Crystal, Symmetry, Case, Method, Remark, Result, experiment
ScAlN2, R-3m, uniaxial strain ∥ [11-20]: +1%, r²SCAN, -, "hole mass (harmonic mean over directions) 0.487 m_e; energy relative to the unstrained cell 1.287 meV/atom; uniaxial stress, positive in tension 4.043 GPa", -
MgTiO3, C2/m, "+4.5% biaxial strain parallel to (001), zero out-of-plane strain", GGA-PBEsol, -, lowest optical phonon at the zone centre (negative if imaginary) -110.4 cm⁻¹, -
theta-Al2O3, C2/m, uniaxial strain ∥ [001]: +2%, GGA-PBEsol, -, static dielectric constant 9.0, "unstrained Al2O3 (α, R-3c): static permittivity = 10 (ceramic)"
AlZr2NbO8, I-4, "-3% uniaxial strain along [001], other dimensions held", GLLB-SC, -, theoretical band gap 5.26 eV, -
dyscrasite (Ag3Sb), Pmm2, uniaxial strain ∥ [100]: +0.8%, GGA-PBEsol, -, volume 18.9 Å³ per atom, unstrained Ag3Sb (Pmm2): volume = 18.93 Å³/atom (diffraction)
CaCdS2O8, Amm2, uniaxial strain ∥ [100]: +2.4%, SevenNet-0 (machine-learned potential), -, volume 13.2 Å³ per atom, -
Li4OI2, -, "atomically thin sheet, ε_biax = +2.25% in plane", HSE06, -, ionization potential 6.66 eV, -
GaPO4, I-4, keeping the AlPO4 lattice, GGA-PBE, -, mean distance to the nearest neighbour 1.597 Å; mean distance from the Ga site to its 4 nearest neighbours 1.846 Å, -
MnCo2, P-3m1, -, r²SCAN, -, volume 10.1 Å³ per atom, -
W3MoSe8, P-6m2, at 4 GPa, GFN1-xTB (tight binding), -, theoretical smallest direct gap 1.498 eV, -
GeSi2N4, Pm, -, GGA-PBE, -, mean electron effective mass 0.48 electron masses, -
HgZn5STe5, P3m1, -, LDA, -, formation energy -0.28 eV per atom, -
K2Se3, Cmc21, -, LDA, -, hole mass (harmonic mean over directions) 0.898 m_e, -
InScZnO4, R3m, +2% biaxial strain parallel to (0001), LDA, -, lattice constant a 3.438 Å; lattice constant c 25.62 Å; density 5.491 g/cm³; mean distance to the nearest neighbour 2.023 Å; shortest distance from Sc to its first shell of neighbours 1.985 Å; longest distance from Sc to its first shell of neighbours 2.100 Å, -
W2CoB2, Immm, uniaxial strain ∥ [100]: -0.5%, GGA-PBE, -, density of states within about 0.2 eV of the Fermi level 0.476 states/eV per atom, -
Cd2TeSe, P-4m2, -, r²SCAN, -, mean electron effective mass 0.09 electron masses, -
Ba2CoO3, C2/c, -, PBE+U, -, formation energy -2.42 eV per atom, -
InGaPSb, P3m1, -, PET-MAD-S 1.6 (machine-learned potential), -, formation energy -0.30 eV per atom, -
NbS2, P-3m1, at 8 GPa, LDA, -, density of states within about 0.2 eV of the Fermi level 0.465 states/eV per atom; mean Fermi velocity 5.626 10⁵ m/s, -
La4N2O3, P-6m2, -, PET-OMat-S (machine-learned potential), -, volume 18.3 Å³ per atom, -
Sb4SeTe5, Cm, -, PET-OMat-S+D3(BJ) (machine-learned potential), -, lowest optical phonon at the zone centre (negative if imaginary) 21.08 cm⁻¹, -
Pb2ZrHfO6, R3m, uniaxial strain ∥ [0001]: -0.8%, WC, -, mean electron effective mass 0.35 electron masses, -
In2PSb, P-4m2, -, PBE+D4, doubtful, elastic constant C44 28.67 GPa; Poisson's ratio (Hill average) 0.312; Vickers hardness (empirical estimate) 3.305 GPa; longitudinal speed of sound in a polycrystal 3.912 km/s; transverse speed of sound in a polycrystal 2.044 km/s; elastic Debye temperature 218.4 K, -
CoCdSb2S2, Pm, "-3% biaxial strain parallel to (001), zero out-of-plane strain", LDA, -, "density of states within about 0.2 eV of the Fermi level 0.251 states/eV per atom; mean in-plane stress, positive in tension -6.896 GPa", -